Computed values

According to PBE+D3, MgCdCu$_{2}$O$_{4}$ (magnesium cadmium copper oxide) (Pm) (Pm atomic arrangement with 62% mixed pairs) has a computed VBM–CBM gap of 0.00 eV.
At the r2SCAN meta-GGA level, NiIn$_{2}$O$_{4}$ (nickel indium oxide) (I4/mmm) shows a volume of 11.5 Å^3/atom.
At the SevenNet-l3i5 (machine-learned potential) level, Th$_{3}$Ge$_{2}$ (thorium germanide) (P4/mbm) shows a volume of 26.8 Å^3/atom. Experiment gives it a volume of 26.51 Å³/atom (diffraction).
According to r2SCANh, ScAl$_{2}$N$_{3}$ (scandium aluminum nitride) (P3m1) has a computed minimum direct band gap of 4.237 eV.
At the MACE-MPA-0 (machine-learned potential) level, ScAlGa$_{2}$O$_{6}$ (scandium aluminum gallium oxide) (R3) shows a formation enthalpy of -2.67 eV/atom.
At the DFT (PBEsol) level, L12 ScIn$_{3}$ (under biaxial strain of +2% in the (001) plane, other dimensions fixed) shows a computed VBM–CBM gap of 0.00 eV.
At the HSE06 hybrid DFT level, PbSn$_{4}$Te$_{5}$ (lead tin telluride) (I4/mmm) shows a computed minimum direct band gap of 0.372 eV.
At the B3LYP level, AlSb (F-43m) (+3% uniaxial strain along [001]) shows a computed VBM–CBM gap of 2.35 eV. As measured, unstrained AlSb (sphalerite, F-43m) has a band gap of 1.6 eV (298 K).
At the DFT (PBEsol) level, RuRhCo2 (Cm) (+2% biaxial strain in the (010) plane) shows a D(E) averaged from about 0.2 eV below to about 0.2 eV above E$_{F}$ of 1.346 states/eV per atom, a Fermi velocity averaged over the Fermi surface of 2.672 10⁵ m/s, a spin polarization ratio near the Fermi energy of -1.64 % and a maximum site-projected spin moment of 1.497 μB.
According to DFT (PBE), Cr$_{4}$Fe$_{2}$C (chromium iron carbide) (Fd-3m) has a maximum site-projected spin moment of 1.410 μB.
At the PBE+U level, SrGeVO$_{4}$ (Pnma) shows a total magnetic moment per atom of 0.00 Bohr magnetons per atom.
At the PET-OMat-S (machine-learned potential) level, cubic cesium lead tribromide (remark: without LO-TO splitting) shows a highest Γ-point phonon frequency of 77 1/cm.
According to SevenNet-l3i5 (machine-learned potential), SrCd$_{2}$F$_{6}$ (strontium cadmium fluoride) (P-3m1) (lattice parameters set to SrCa$_{2}$F$_{6}$ values) has a Hill shear modulus of 25.81 GPa, an isotropic Young's modulus in the Voigt–Reuss–Hill (VRH) scheme of 70.06 GPa, an elastic stiffness coefficient c$_{11}$ of 111.4 GPa, an elastic stiffness coefficient c$_{12}$ of 63.92 GPa, an elastic stiffness coefficient c$_{13}$ of 67.89 GPa and an elastic stiffness coefficient c$_{33}$ of 114.0 GPa.
At the DFT (PBE) level, B2 BePd shows a D(E) averaged from about 0.2 eV below to about 0.2 eV above E$_{F}$ of 0.415 states/eV per atom and a Fermi velocity averaged over the Fermi surface of 5.635 10⁵ m/s.
At the r2SCAN meta-GGA level, Zn3CdS2SeTe (Cm) (+1.5% biaxial strain in the (001) plane, other dimensions held) shows a computed minimum direct band gap of 0.881 eV.
According to DFT (PBE), MgGaAlO$_{4}$ (magnesium gallium aluminum oxide) (Imma) ((001) in-plane biaxial strain of +1%) has a maximum distance from Al to its first-shell neighbors of 1.968 Å and a strain along the (001) plane normal of -1.156 %.